First-principles data

trigonal Nb$_2$CuCS$_2$ in P3m1 by r²SCAN → resistivity times mean free path, ρλ (along c) 106.1 10⁻¹⁶ Ω m²
rhombohedral RaSrSTe in R3m, uniaxial strain ∥ [0001]: +3%, transverse dimensions constant by r²SCAN → mean distance to the nearest neighbour 3.271 Å, shortest distance from Sr to its first shell of neighbours 3.195 Å, longest distance from Sr to its first shell of neighbours 3.360 Å
cubic diamond (carbon), ε$_{biax}$ = +2.4% in the (110) plane by PET-OMAD-S (machine-learned potential) → volume 6 Å³ per atom; vs experimental value: unstrained C (Fd-3m): volume = 5.67 Å³/atom (293 K, diffraction)
Co3Ag2Ru3 in P3m1 by PET-OMat-S (machine-learned potential) (remark: not the ground state) → elastic constant C44 43.70 GPa, Poisson's ratio (Hill average) 0.321, longitudinal speed of sound in a polycrystal 5.076 km/s, transverse speed of sound in a polycrystal 2.606 km/s, elastic Debye temperature 363.0 K
BeTe in F-43m by r²SCAN+rVV10 → volume 23 Å³ per atom
orthorhombic Sc$_3$GeSe$_2$ in Immm, +1.5% uniaxial strain parallel to [100] by r²SCAN → longest distance from Se to its first shell of neighbours 2.823 Å, mean transverse strain -0.367 %
B2 PtAl in Pm-3m by optB88-vdW → density of states within about 0.2 eV of the Fermi level 0.342 states/eV per atom, mean Fermi velocity 9.397 10⁵ m/s
CsAlSi in P63/mmc by r²SCAN → density 3.179 g/cm³, mean distance to the nearest neighbour 2.965 Å, lattice constant a 4.257 Å, lattice constant c 12.51 Å, mean distance from the Cs site to its 12 nearest neighbours 3.979 Å
tetragonal Co$_2$AlRu$_3$Cu$_2$ in I4mm by PBEsol+DMFT → calculated band gap 0.0 eV
HfZrTa2N4 in Pmm2 by r²SCAN → electron-phonon coupling constant λ 0.438, electrons' mean free path at 300 K 6.247 nm
ScGaZnO4 in R3m, +1.5% biaxial strain in the (0001) plane, other dimensions held by HSE06 → calculated band gap 4.1 eV
monoclinic HfZrS$_3$Se in Cm by r²SCAN+D3(BJ) → lattice constant a 13.53 Å, lattice constant b 3.681 Å, lattice constant c 6.369 Å, density 5.280 g/cm³, mean distance to the nearest neighbour 2.563 Å, β of the conventional cell 118.1 °
tetragonal silicon(IV) selenide in I-42d by rev-vdW-DF2 → formation energy -0.4 eV per atom; vs experimental value: SiSe2 (phase not stated): formation enthalpy = -177.6 kJ/mol (single crystal, 298.15 K, fluorine combustion calorimetry)
trigonal SiGe in P3m1 by GFN1-xTB (tight binding) → lowest optical phonon at the zone centre (negative if imaginary) 48.59 cm⁻¹
tetragonal Mg$_2$HfIn in P4/mmm by SOGGA11 → density of states within about 0.2 eV of the Fermi level 0.451 states/eV per atom, mean Fermi velocity 5.231 10⁵ m/s, shear modulus (Hill average) 39.07 GPa, Young's modulus (Hill average) 96.07 GPa, elastic constant C11 100.8 GPa, elastic constant C12 53.13 GPa
monoclinic Ta$_6$O in C2/m, ε$_{biax}$ = +1.2% in the (001) plane by HSE12s+SOC → density of states within about 0.2 eV of the Fermi level 0.427 states/eV per atom, energy relative to the unstrained cell 5.003 meV/atom, mean in-plane stress, positive in tension 4.114 GPa
cubic Cr$_6$PdPtN$_2$ in Fm-3m by PBEsol → density of states within about 0.2 eV of the Fermi level 1.380 states/eV per atom
trigonal Cd$_5$HgSe$_4$Te$_2$ in P3m1 by TASK → calculated smallest direct gap 0.641 eV
L21 NbCo$_2$Al by HSE06 → calculated band gap 0.0 eV
tetragonal GeSiO$_4$ in I4$_1$md, +2% uniaxial strain parallel to [110] by PET-OMat-S+D3(BJ) (machine-learned potential) → energy relative to the unstrained cell 2.314 meV/atom, uniaxial stress, positive in tension 4.669 GPa
Li2HgTe2 in I4/mmm by PBEsol (remark: doubtful: the gap is so narrow that the bands may be crossed or inverted) → calculated band gap 0.1 eV
orthorhombic K$_2$SrCdBiSb in I2$_1$2$_1$2$_1$, same cell size and shape as K$_2$CaCdBiSb by PBEsol → lowest optical phonon at the zone centre (negative if imaginary) 44.17 cm⁻¹
RhCu2In in I-4m2 by HISS → volume 14 Å³ per atom
Ga2BNP2 in Cm by r²SCAN → lattice constant a 11.24 Å, lattice constant b 3.408 Å, lattice constant c 4.887 Å, density 4.419 g/cm³, mean distance to the nearest neighbour 1.864 Å, β of the conventional cell 114.7 °